Simulation summary

Sr2AuP (space group R3m); PET-MAD-S 1.6 (machine-learned potential); volume 31.6 Å³ per atom
BeZnSeTe (space group R3m), +1.5% uniaxial strain along [1-100]; r2SCAN; volume 22.9 Å³ per atom
TiGa<sub>2</sub>Al<sub>3</sub> (space group P-4m2); r2SCAN+SOC; volume 16.6 Å³ per atom
Ge<sub>3</sub>Si<sub>7</sub> (space group R3m); GFN1-xTB (tight binding); volume 22.6 Å³ per atom
Ca<sub>2</sub>IrNi (space group R3m); r2SCAN+D3(BJ); volume 26.1 Å³ per atom
NbRu2Al (space group Fm-3m), +0.5% biaxial strain in the (001) plane; HSE06; volume 14.5 Å³ per atom [measured: unstrained NbRu2Al (Fm-3m): volume 14.43 Å³/atom (diffraction)]
gallium(II) oxide (space group Imm2); LAK; volume 15.9 Å³ per atom
TiSnO<sub>4</sub> (space group I-4m2); r2SCAN; volume 12.7 Å³ per atom